Computed values

When unstrained TiAl (P4/mmm) is measured, the band gap is 0 eV (metallic, no gap). DFT (r2SCAN) predicts that TiAl (space group P-6m2) (-3% biaxial strain in the (0001) plane) has a calculated bandgap energy of 0.00 eV.